Computed values

compound; space group; system; functional; average volume per atom [Å³ per atom]; experiment
InGa3PSb3; Pmm2; -; r2SCAN meta-GGA; 27.9; -
BeHgSiSe4; I-4; -; DFT (PBEsol); 22.9; -
Pb5 S3 Se1 Te1; R3m; -; SevenNet-l3i5 (machine-learned potential); 29.2; -
Pd3In4; C2/m; -; SevenNet-0 (machine-learned potential); 21.1; -
CuTa2O6; P42/mnm; -; MACE-MPA-0 (machine-learned potential); 11.7; -
RbPbCl3 (rubidium lead trichloride); R-3; biaxial ε_∥ = -0.8%, (11-20) plane; r2SCAN meta-GGA; 36.2; -
Ca2 Mg1 Se3; Immm; -; HSE06 hybrid DFT; 24.3; -
In2AlP2As; I4/mmm; -; PET-OMAD-S (machine-learned potential); 19.6; -
CsCl-type RuGa; -; -; SCAN; 13.3; volume 13.64 Å³/atom (diffraction)
Al4 As3 Ga4 Sb5; P3m1; biaxial ε_∥ = -2.25%, (11-20) plane; optPBE-vdW; 27.1; -
Al3 B2 Sb5; I-4m2; biaxial ε_∥ = -3%, (001) plane; DFT (PBEsol); 23.5; -
Br8 C6 O4; P-1; at 3 GPa; r2SCAN+D4; 18.3; -
Pd2 Ta3; I4/mmm; -; r2SCAN meta-GGA; 16.7; -
Y3Pt; Cmcm; at 6 GPa; DFT (PBEsol); 24.0; -
Ge2 Mo1 Si4 Ti2; C222; -; PET-OMat-S (machine-learned potential); 14.5; -
Cd1 Hg1 Mg1 S4 Zn1; Cm; -; r2SCAN meta-GGA; 23.2; -